When TaP [P-6m2] is calculated with N12-SX, the calculated band gap is 0.00 eV. When TaP (I41md) is measured, the band gap is 0 eV (metallic, no gap).
We ran HSE06 on CdPb₄S₅ (cadmium lead sulfide) [I4/mmm, tetragonal] (-1% uniaxial strain along [100]) and found that its calculated band gap is 1.14 eV.
We ran mTASK on ZnRhF6 [R-3] and found that its magnetic moment per atom is 0.12 μ_B/atom.
When Sn₂Hf₂C₃O [R3̄m, rhombohedral] (at 15 GPa) is calculated with PET-OMAD-S (machine-learned potential), the elastic stiffness constant C44 is 103.4 GPa, the Poisson's ratio (Voigt–Reuss–Hill average) is 0.281, the polycrystalline longitudinal sound velocity is 5.974 km/s, the v_t (polycrystal) is 3.297 km/s and the Θ_D (elastic) is 477.2 K.
When a nanosheet of CdBr₂ (cadmium bromide) (+1% uniaxial strain in its plane, at right angles to a shortest lattice vector) is calculated with PBEsol, the conduction band minimum below the vacuum level is 3.87 eV.
We ran LDA on TaZr₂C₂ (tantalum zirconium carbide) [P6₃/mmc, hexagonal] and found that its DOS within ~0.2 eV of E_F is 0.433 states/eV per atom.
When orthorhombic benzene (C₆H₆) (+1.5% biaxial strain in the (010) plane) is calculated with MN12-SX, the calculated direct band gap is 5.377 eV. In the lab, unstrained C6H6 (Pbca) shows an optical gap of 4.7 eV (lowest singlet exciton).
We ran PBEsol on IrTaO₄ (iridium tantalum oxide) [P2/c, monoclinic] and found that its bulk modulus K is 243 GPa.
When pyrite-type TiO2 [Pa-3] is calculated with M06-SX, the calculated band gap is 3.41 eV. When TiO2 (anatase, I41/amd) is measured, the band gap is 3.2 eV (bulk).
When intermetallic FeNiPt₆ [I4/mmm, tetragonal] is calculated with MACE-MPA-0 (machine-learned potential), the formation energy per atom is -0.14 eV/atom.
We ran r²SCAN on IrBaSiO₆ [P312, trigonal] and found that its formation energy per atom is -2.05 eV/atom.
We ran B1WC on BaSrLaBiO6 [Cm] and found that its calculated band gap is 3.55 eV.
When LiLa2OsO6 [P21/c] is calculated with PBEsol+SOC, the largest single-site spin moment (m_max) is 1.724 Bohr magnetons and the largest orbital moment magnitude on any atom is 0.109 Bohr magnetons. Experiment gives it an ordered moment of 1.81 μB (powder, for Os, 3.5 K, neutron diffraction).
We ran MACE-MPA-0 (machine-learned potential) on Cd2HgZnS4 [Pm] and found that its wavenumber of the lowest-lying optical phonon at the Brillouin zone centre (negative if imaginary) is 23.93 cm⁻¹.
When Ba₂As₂O₇ [C2/m, monoclinic] is calculated with r²SCAN, the conduction-band effective mass is 0.52 mₑ.
We ran r²SCAN on InGaP2 [P3m1] (remark: without LO-TO splitting) and found that its highest optical phonon frequency at Γ is 359 cm⁻¹. Measurements on InGaP2 (alloy, F-43m) find a highest zone-centre phonon of 372 cm⁻¹ (infrared transmission).
When Lu₈O₈H₇F [R3m, rhombohedral] is calculated with HSE06, the calculated band gap is 4.32 eV.
We ran BEEF-vdW on Ru₅Sn₂Si (ruthenium tin silicide) [I4/mmm, tetragonal] (remark: doubtful: it includes the strain energy of another functional's geometry) and found that its formation energy per atom is 0.04 eV/atom.
When HgCuAgGeS₄ [I4̄, tetragonal] is calculated with HSE06, the calculated direct band gap is 1.158 eV.
When BeCdHgSe₃ (beryllium cadmium mercury selenide) [P3m1, trigonal] (+1% biaxial strain in the (0001) plane, other dimensions held) is calculated with r²SCAN, the calculated direct band gap is 0.691 eV.
We ran PET-MAD-S 1.6 (machine-learned potential) on intermetallic WIr₅ [Amm2, orthorhombic] (-1.2% biaxial strain in the (100) plane) and found that its atomic volume is 14.3 Å³/atom.
When ordered In₀.₂Sc₀.₈N [I4/m, tetragonal] (+1.5% biaxial strain in the (001) plane) is calculated with LAK, the orientationally averaged effective hole mass (harmonic average) is 0.465 mₑ, the elastic strain energy is 5.896 meV/atom and the avg. in-plane stress (+ = tension) is 5.636 GPa.
When intermetallic Sc₃CuPt [P2/m, monoclinic] is calculated with HSE06, the calculated band gap is 0.00 eV.
When CuHg2AlTe4 [Pmn21] is calculated with PBEsol, the strong-absorption edge at α = 10 × 10⁴ cm⁻¹ is 1.704 eV, the reflectance at 589 nm is 41.43 %, the n at 589 nm is 4.091, the n at 193 nm is 1.357 and the k at 193 nm is 2.094.